Computed values

VCsO₂Cl₂ (Pnma, no. 62) / r2SCAN meta-GGA / volume: 26.9 Å^3/atom
Fe₂MgF₆ (C2/m, no. 12) / r2SCAN+U / volumetric mass density: 3.91 g/cm³ / decomposition energy ΔEd (compound minus competing phases): 8 meV per atom
AuSrO₂I (Cmcm, no. 63) / HSE06 hybrid DFT / calculated direct gap Eg^dir: 2.51 eV / volumetric mass density: 6.35 g/cm³
Tl2TeBr6 (P4/mnc) / r2SCAN+rVV10 / volume: 32.4 Å^3/atom [observed: volume 33.10 Å³/atom (diffraction)]